HSE06 predicts that Tl2Pd3PtS6 (P-3m1) has a theoretical band gap of 1.5 eV.
r2SCAN+U predicts that Ca(VO)2(PO4)2·4H2O (P1) has a theoretical band gap of 2.1 eV.
r2SCAN predicts that Ca2NiIrN2 (Pmmm) has a theoretical band gap of 0.0 eV.
HSE06 predicts that Sr2BrClF2 (P4mm) has a theoretical band gap of 6.9 eV.
In experiments on CsIO3 (R3m), the band gap is 4.2 eV (powder). HSE06 gives CsIO3 (Pmn21) a theoretical band gap of 4.2 eV.
HSE06 gives C11H17F3N2O2 (P-1) a theoretical band gap of 4.0 eV.
HSE06 gives Zr2Fe2GeSiC (Cm) a theoretical band gap of 0.0 eV.
r2SCAN gives CaZr2Zn9 (R-3m) a theoretical band gap of 0.0 eV.
r2SCAN gives Ca5CuAg4 (P4/mmm) a theoretical band gap of 0.0 eV.
HSE06 gives Cs2Au2UTe4 (C2/m) a theoretical band gap of 1.4 eV.
HSE06 gives BaCoCm2S5 (I4/mcm) a theoretical band gap of 1.9 eV.
HSE06 gives Ba2MnN3 (Cmce) a theoretical band gap of 1.4 eV.
r2SCAN+rVV10 predicts that C6H16N4O6 (P21/c) has a theoretical band gap of 4.1 eV.
HSE06 predicts that InAsS (P21/m) has a theoretical band gap of 0.0 eV.
HSE06 predicts that ScAlCr2O6 (R3) has a theoretical band gap of 4.4 eV.
HSE06 gives Ag2Sc2TiS6 (P-31m) a theoretical band gap of 1.3 eV.
HSE06 gives RbH3 (R3m) a theoretical band gap of 4.4 eV.
HSE06 gives BaPb3Cl8 (I4/mmm) a theoretical band gap of 4.3 eV.
HSE06 predicts that AgAuO2 (P21/c) has a theoretical band gap of 1.8 eV.
HSE06 gives CdCrF5 (C2/c) a theoretical band gap of 5.1 eV.
r2SCAN gives Fe2Ni3Pt3 (Pmmm) a theoretical band gap of 0.0 eV.
HSE06 gives Pb2OICl (Cmme) a theoretical band gap of 2.6 eV.
HSE06 predicts that GaCrF3 (P-1) has a theoretical band gap of 2.0 eV.
When Ta2PdS6 (C2/m) is measured, the band gap is 0.82 eV (nanostructure, 3 layers). HSE06 gives Ta2PdS6 (C2/m) a theoretical band gap of 0.3 eV.